[PBEsol] K2SrZn2S4 (space group C2/m, no. 12): lowest ω_opt(Γ) (< 0 if imaginary) = 56.02 cm-1, mean electronic dielectric constant ε∞ = 4.411, directionally averaged long-wavelength refractive index = 2.100
[rev-vdW-DF2] TiMo2TaSe8 (space group P-6m2, no. 187): formation energy = -0.79 eV atom⁻¹
[rev-vdW-DF2] HfW2S8 (space group P-3m1, no. 164) (remark: without LO-TO splitting): top zone-centre optical mode = 519 cm-1
[r²SCAN] NiGe2 (space group C2/m, no. 12), under uniaxial strain of +3% in the [100] direction, other dimensions fixed: electronic DOS in a window of about ±0.2 eV centered on the Fermi energy = 0.329 states/eV per atom, strain energy = 7.496 meV/atom, uniaxial normal stress (compression negative) = 5.331 GPa
[r²SCAN] UIr3B2 (space group P6/mmm), +1.5% uniaxial strain along [0001] (remark: doubtful): lowest ω_opt(Γ) (< 0 if imaginary) = 56.27 cm-1
[MACE-MPA-0 (machine-learned potential)] CoPd4Al5 (space group P4/mmm): second-order elastic constant C44 = 83.47 GPa, polycrystalline Poisson's ratio ν (Hill average) = 0.352, aggregate compressional wave velocity VP = 5.548 km s⁻¹, polycrystalline shear wave velocity = 2.648 km s⁻¹, ΘD (elastic) = 369.8 K
[rVV10] HgInTeI (space group P3m1, no. 156), +1.6% (0001) biaxial strain, out-of-plane dimension fixed: electron effective mass = 0.19 m_e
[HSE06+D3] CS2 (space group Pbcn, no. 60): calculated smallest direct gap = 4.105 eV, harmonic average of the effective mass of holes over crystal directions = 1.368 m_e
[r²SCAN] stannite-type Cu2HgSnS4, uniaxial [100] strain of -4.5%: strain energy = 5.555 meV/atom, uniaxial normal stress (compression negative) = -1.716 GPa
[PBEsol] Ir4As4TeS3 (space group R3): electron effective mass = 0.58 m_e
[r²SCAN] ScInPbBr6 (space group P312, no. 149): second-order elastic constant C13 = 11.11 GPa, second-order elastic constant C33 = 14.46 GPa, second-order elastic constant C44 = 6.07 GPa, polycrystalline Poisson's ratio ν (Hill average) = 0.369, aggregate compressional wave velocity VP = 2.254 km s⁻¹, polycrystalline shear wave velocity = 1.027 km s⁻¹
[PBEsol] Ni2AuAgIn4 (space group P2/m, no. 10): bulk modulus = 94 GPa
[r²SCAN] V4Cr (space group R-3m, no. 166), under uniaxial strain of -3% in the [0001] direction, other dimensions fixed: electronic DOS in a window of about ±0.2 eV centered on the Fermi energy = 1.355 states/eV per atom, strain energy = 10.61 meV/atom, uniaxial normal stress (compression negative) = -8.651 GPa
[HSE06] Y4ZrN5 (space group I4/m, no. 87): formation energy = -1.85 eV atom⁻¹
[PBEsol] OsSn2 (space group I4/mcm, no. 140), uniaxial [100] strain of -3%: electronic DOS in a window of about ±0.2 eV centered on the Fermi energy = 0.693 states/eV per atom, strain energy = 10.87 meV/atom, uniaxial normal stress (compression negative) = -6.281 GPa
[HSE06@PBE] YAuO2 (space group P6_3/mmc, no. 194), uniaxial [11-20] strain of -3%: calculated band gap = 3.19 eV
[PBEsol] cubic perovskite TlNiF3 (space group Pm-3m): formation energy = -1.70 eV atom⁻¹
[HSE06] RbYIn2I6 (space group R3, no. 146): calculated band gap = 3.29 eV
[r²SCAN] Lu2Cr2C3 (space group C2/m, no. 12), +1.6% (100) biaxial strain, out-of-plane dimension fixed: average in-plane stress (tensile positive) = 5.883 GPa
[PET-OMAD-S (machine-learned potential)] MgPd3Cu2 (space group P-3m1, no. 164): volume = 13.7 Å³ per atom
[DD-RSH-CAM] O2BrF (space group Cc, no. 9), at 3 GPa: calculated smallest direct gap = 6.064 eV
[r²SCAN+rVV10] BaZrN2 (space group P4/nmm), -1.5% uniaxial strain along [001]: calculated smallest direct gap = 1.393 eV; vs lab value: unstrained BaZrN2 (P4/nmm): smallest direct gap = 1.99 eV (298 K, diffuse reflectance)
[DD-RSH-CAM] Rb2LiPF6 (space group Fm-3m, no. 225): calculated smallest direct gap = 8.260 eV
[HSE06+D3(BJ)] TaSn2SSe5 (space group P3m1, no. 156), under biaxial strain of -2.25% in the (0001) plane: calculated band gap = 0.00 eV
[LDA] Na2AlH5 (space group P4/mmm, no. 123): harmonic average of the effective mass of holes over crystal directions = 0.817 m_e, median optical transition energy = 6.627 eV
[PBEsol] Cu2ZnGa2S5 (space group Cm), +1.2% biaxial strain in the (010) plane: harmonic average of the effective mass of holes over crystal directions = 0.690 m_e, strain energy = 2.410 meV/atom, average in-plane stress (tensile positive) = 1.828 GPa
[r²SCAN] Mg2Zn5O7 (space group Imm2), Imm2 order with 48% unlike pairs: ΔE relative to the Imm2 ordered structure (29% unlike pairs) = -2.982 meV/atom
[SevenNet-0 (machine-learned potential)] GeSi7 (space group P-4m2, no. 115): lowest ω_opt(Γ) (< 0 if imaginary) = 109.2 cm-1
[RPA@r²SCAN] Li3WO3H3 (space group R3, no. 146) (remark: doubtful: it includes the strain energy of another functional's geometry): formation energy = -1.33 eV atom⁻¹
[LDA] ZnSe (space group R3m, no. 160): volume = 21.5 Å³ per atom; vs lab value: ZnSe (F-43m): volume = 22.76 Å³/atom (diffraction)
[r²SCAN+rVV10] ZrNi2Si2 (space group I4/mmm, no. 139): electronic DOS in a window of about ±0.2 eV centered on the Fermi energy = 0.548 states/eV per atom
[PBEsol+DMFT] Mn3N2 (space group I4/mmm, no. 139), +2% (001) biaxial strain, out-of-plane dimension fixed (remark: not the ground state; doubtful: a control may not isolate what it is meant to, or may not be quite as described): largest local d moment surviving at long times in the paramagnet = 3.713 Bohr magnetons, max. instantaneous d moment = 3.884 Bohr magnetons